Computed values

compound & space group & experiment & method & remark & result \\
\hline
bcc W(110)/Ni$_3$Se$_2$(10$\bar{1}$1) junction, coincidence cell 2 & - & - & r²SCAN+rVV10 & - & work of separation 2.95 J m-2; shortest nearest-neighbour distance across the interface 2.45 Å; work function of W minus that of Ni$_3$Se$_2$ 0.211 eV \\
monolayer antimonene on a TiN(100) electrode & - & - & r²SCAN+rVV10 with HSE06 band edges & this method failed a lab check: a barrier's change between two contacts, against spectra & electron injection barrier 0.272 eV; hole injection barrier 1.20 eV \\
Fm-3m Ag(100) on Pm-3m BaSnO3(100) & - & - & r²SCAN+rVV10 & - & shortest nearest-neighbour distance across the interface 2.42 Å; dipole-induced potential shift at the interface -0.0146 eV \\
KTaO$_3$(110)/LaRhO$_3$(001) interface & - & - & r²SCAN+rVV10 with HSE06 band edges & - & valence band step from LaRhO$_3$ to KTaO$_3$ -1.60 eV; conduction band step from LaRhO$_3$ to KTaO$_3$ -0.316 eV \\
Fm-3m LiF(100) on Fm-3m NaCl(100), fit 2 & - & - & r²SCAN+rVV10 & - & work of separation 0.235 J m-2; shortest nearest-neighbour distance across the interface 2.56 Å; dipole-induced potential shift at the interface -0.354 eV \\
interface between Cd and GaP(110) & - & - & DFT (r2SCAN) & - & specific interfacial energy 0.724 J m-2 \\
Fm-3m TiN(100) on Pm-3m RbCaF3(100) & - & - & r²SCAN+rVV10 & this method failed a lab check: work of separation & work of separation 1.35 J m-2 \\
RbI(110)/InSb(110) junction & - & - & r²SCAN+rVV10 & - & work of separation 0.205 J m-2; shortest nearest-neighbour distance across the interface 3.02 Å; dipole-induced potential shift at the interface -0.686 eV \\
Pd(100)/4H SiC(11$\bar{2}$0) junction & - & - & r²SCAN+rVV10 & this method failed a lab check: work of separation & work of separation 3.65 J m-2 \\
TmAu(100)/MgSb$_2$O$_6$(001) junction, coincidence cell 2 & - & - & r²SCAN+rVV10 & this method failed a lab check: work of separation & work of separation 5.67 J m-2 \\
SiO$_2$ & P6$_1$ & SiO2 (P3221): volume 12.54 Å³/atom (diffraction) & DFT (r2SCAN) & - & volume per atom 16.5 A^3/atom \\
Tl2ZnSnO6 & Ibca & - & DFT (r2SCAN) & - & volume per atom 13.3 A^3/atom \\
P6/mmm HfB2(11-20) on P63mc GaN(11-20) & - & - & r²SCAN+rVV10 with HSE06 band edges & this method failed a lab check: a barrier's change between two metals on one substrate & electron injection barrier 0.466 eV; hole injection barrier 2.73 eV \\
tetragonal BaTiO$_3$(110)/KNbO$_3$(010) junction, coincidence cell 2 & - & - & r²SCAN+rVV10 & - & work of separation 2.61 J m-2; shortest nearest-neighbour distance across the interface 2.02 Å; dipole-induced potential shift at the interface -0.389 eV \\
TiIr$_3$(110)/ZnF$_2$(110) junction & - & - & r²SCAN+rVV10 & - & shortest nearest-neighbour distance across the interface 1.95 Å; dipole-induced potential shift at the interface -1.74 eV \\
X2-Y$_2$SiO$_5$ & - & - & r²SCAN+rVV10 & - & adhesion energy per unit area on Mg(0001) calculated with r2SCAN+rVV10 0.71 J m-2; interfacial energy γ with the magnesium (0001) surface calculated using r2SCAN+rVV10 1.28 J m-2; wetting ratio W$_{ad}$/2γ with Mg(0001) (r²SCAN+rVV10) 0.50 \\
Ni5ZnGa2 & Cmmm & - & DFT (r2SCAN) & - & net spin moment 0.00 Bohr magnetons per atom \\
PbGe$_7$O$_{16}$ & Cmmm & - & derived from HSE06 and from an estimate of the branch point (r²SCAN) & - & shifted CNL position E$_{CNL}$ − E$_C$ 0.41 eV \\
MgO(100)/MgRh$_2$O$_4$(110) junction, coincidence cell 2 & - & - & r²SCAN+rVV10 & - & work of separation 1.33 J m-2; shortest nearest-neighbour distance across the interface 2.08 Å; dipole-induced potential shift at the interface -0.611 eV \\
LaScO$_3$/KNbO$_3$ heterostructure, strained to LaScO$_3$ (001) & - & - & a dielectric-dependent hybrid+SOC & this method failed a lab check: barrier for electrons & conduction band step from LaScO$_3$ to KNbO$_3$ -3.10 eV \\
GaP$_{0.1875}$As$_{0.8125}$/AlAs heterostructure, strained to GaAs (001) & - & - & HSE06+SOC & - & conduction band step from GaP0.1875As0.8125 to AlAs -0.0131 eV; valence band step from AlAs to GaP0.1875As0.8125 0.525 eV; calculated band gap of GaP0.1875As0.8125 1.46 eV; calculated band gap of AlAs 1.97 eV \\
ScSb(100)/BeSe(100) junction & - & - & r²SCAN+rVV10 & - & shortest nearest-neighbour distance across the interface 2.40 Å; dipole-induced potential shift at the interface -0.547 eV \\
hexagonal WN & P$\bar{6}$m2 & bulk modulus 383 GPa & DFT (r2SCAN) & - & bulk elastic modulus 402 GPa \\
Pm-3m NdZn(110) on Pbca HfO2(011) & - & - & r²SCAN+rVV10 & this method failed a lab check: work of separation & work of separation 1.77 J m-2 \\
MgCl$_2$(0001)/CaZn$_2$As$_2$(0001) interface & - & - & r²SCAN+rVV10 with HSE06 band edges & - & valence band step from CaZn$_2$As$_2$ to MgCl$_2$ -4.71 eV; conduction band step from CaZn$_2$As$_2$ to MgCl$_2$ 1.07 eV \\
CdZnTe$_2$(112) [zincblende (110)]/Rb$_2$PtS$_2$(011) interface & - & - & r²SCAN+rVV10 with HSE06 band edges & - & valence band step from Rb$_2$PtS$_2$ to CdZnTe$_2$ 0.602 eV; conduction band step from Rb$_2$PtS$_2$ to CdZnTe$_2$ -0.279 eV \\
Fm-3m Yb(110) on Fm-3m SrO(100), fit 2 & - & - & r²SCAN+rVV10 & this method failed a lab check: work of separation & work of separation 1.07 J m-2 \\
Fm-3m InTe(100) on I4/mmm SnF4(001) & - & - & r²SCAN+rVV10 & this method failed a lab check: work of separation & work of separation 0.357 J m-2 \\
BAs(111)A/BeS(111)B junction, coincidence cell 2 & - & - & r²SCAN+rVV10 & - & work of separation 2.70 J m-2; shortest nearest-neighbour distance across the interface 1.99 Å; dipole-induced potential shift at the interface 0.768 eV \\
interface between Sr and SiGe(110) & - & - & DFT (r2SCAN) & - & specific interfacial energy -0.829 J m-2 \\
ZrOS(110)/BP(110) junction & - & - & r²SCAN+rVV10 & - & work of separation 1.13 J m-2; shortest nearest-neighbour distance across the interface 1.96 Å; dipole-induced potential shift at the interface -0.482 eV \\
AuPt on amorphous HfO2 & - & - & r²SCAN with HSE06 band edges & a learned potential made the glass; doubtful & hole injection barrier 2.80 eV \\